(101)-oriented Sb3TeS6 surface in P2_1/m by r2SCAN+rVV10 -> surface energy 0.3 J/m²
AcHg2Sn in Fm-3m by r2SCAN meta-GGA -> formation energy -0.5 eV per atom
FeSrTeO6 in C2 by r2SCAN+U -> volume 14 Å³ per atom
(10-1)-oriented AlIn7Cu8Se8S8 surface in C2 by r2SCAN meta-GGA -> surface energy 0.5 J/m²
(010)-oriented wolframite-type scandium tantalate surface in P2/c by HSE06, as a correction to r2SCAN+rVV10 -> ionisation energy by HSE06 8.16 eV, electron affinity by HSE06 2.30 eV
B19 MoRh in Pmma by r2SCAN meta-GGA -> shear modulus 140 GPa, Young's modulus 360 GPa
InS (indium monosulfide) in Pnnm by HSE06 hybrid DFT -> volume 26 Å³ per atom [experiment: volume 23.29 Å³/atom (diffraction)]
Pt5Ge in C2/m, C(i) by r2SCAN meta-GGA -> binding energy of one added C atom -1.76 eV, volume that one added C atom takes up 11.1 Å³, change of the cell's net moment with one C atom added 0.00 μB
SrScF5 in C2/c by r2SCAN meta-GGA -> shear modulus 43 GPa, Young's modulus 112 GPa
In2CuPSe2 in I-4m2 by r2SCAN meta-GGA (remark: no self-trapped carrier was found) -> hole self-trapping energy 0.00 eV
TlBC4N4 in I41/a by HSE06 hybrid DFT -> computed least direct gap 5.96 eV, computed band gap with spin-orbit coupling 5.71 eV
(001)-oriented MoCu2Br6 surface in C2/m by r2SCAN+rVV10 -> work function 5.7 eV
MAX-phase niobium gallium carbide by r2SCAN+rVV10 -> shear modulus 115 GPa, Young's modulus 287 GPa
Zn2CdO3 in Cmc2_1 by r2SCAN+rVV10 -> net magnetic moment 0.0 μB per atom
ZnAlAsSe in Pmn21 by DD-r2SCANH with spin-orbit coupling -> computed band gap 2.8 eV
Al4Fe5Mn in Pmmm by r2SCAN meta-GGA -> largest atomic moment 3.49 μB, magnetisation 0.00 T, size of the spin polarisation at Fermi level 0.00 %